{"compound": "TiMo2S3Se3", "space_group": "Cm", "method": "LDA", "volume per atom [A^3/atom]": 18.2}
{"compound": "orthorhombic NbRh", "space_group": "Pmma", "method": "r²SCAN", "volume per atom [A^3/atom]": 15.7, "experiment": "volume 15.25 Å³/atom (diffraction)"}
{"compound": "In3As2P", "space_group": "Cmc21", "method": "SOGGA", "volume per atom [A^3/atom]": 26.9}
{"compound": "Ti4Nb2CN5", "space_group": "C2/m", "method": "PET-OMAD-S (machine-learned potential)", "volume per atom [A^3/atom]": 9.8}
{"compound": "hexagonal AlTiSiN", "space_group": "P6₃mc", "method": "MACE-MPA-0 (machine-learned potential)", "remark": "doubtful: it relaxed to a cell whose proportions differ from the given one's by over 8%", "volume per atom [A^3/atom]": 12.2}
{"compound": "orthorhombic Y₃C", "space_group": "Immm", "method": "HSEsol", "volume per atom [A^3/atom]": 25.2}
{"compound": "cubic Zr₃AuN", "space_group": "Pm-3m", "method": "HSE", "volume per atom [A^3/atom]": 17.4}
{"compound": "Hg3Zn2Te5", "space_group": "Imm2", "method": "HSE", "volume per atom [A^3/atom]": 32.6}
{"compound": "tetragonal PH₄I", "space_group": "P4/nmm", "method": "rVV10", "volume per atom [A^3/atom]": 15.2}
{"compound": "AuCu4Zn4", "space_group": "I4/mmm", "method": "HSE", "volume per atom [A^3/atom]": 13.7}
{"compound": "monoclinic Tl₅Cl₃Br₂", "space_group": "C2/m", "method": "HSE", "volume per atom [A^3/atom]": 36.4}
{"compound": "ZrTi3Co2Ge2", "space_group": "Pm", "method": "PET-OMat-S (machine-learned potential)", "volume per atom [A^3/atom]": 15.7}